Computed values

strontium monouranate (Cmmm) | r²SCAN | average volume per atom 16.4 Å^3/atom
calcium titanium trioxide (R3̄), non-spin-polarized | r²SCAN | average volume per atom 12.1 Å^3/atom; vs observed: CaTiO3 (Pnma): volume 11.18 Å³/atom (298 K, diffraction)
SnSr₃SeS₃ (Cm) | HSE06 | average volume per atom 28.0 Å^3/atom
Be₂BrF₃ (Ima2) | r²SCAN | average volume per atom 17.2 Å^3/atom
Be₂B₃P₇O₂₄ (P2) | r2SCAN+rVV10 | average volume per atom 11.0 Å^3/atom
SnInPS (P3m1) | r2SCAN+rVV10 | average volume per atom 27.3 Å^3/atom
ZnRh (Pm3̄m) | r²SCAN | average volume per atom 13.3 Å^3/atom
calcium imide (R3m) | optB86b-vdW | average volume per atom 11.1 Å^3/atom
PtLi₂Te (Cmcm) | r2SCAN+rVV10 | average volume per atom 18.9 Å^3/atom
PdAg₂Br₆ (R3̄) | r2SCAN+rVV10 | average volume per atom 25.6 Å^3/atom
CoYC₂ (Amm2) | r2SCAN+rVV10 | average volume per atom 11.8 Å^3/atom
Sc₂Sr₃O₅I₂ (I2₁3) | r2SCAN+rVV10 | average volume per atom 21.7 Å^3/atom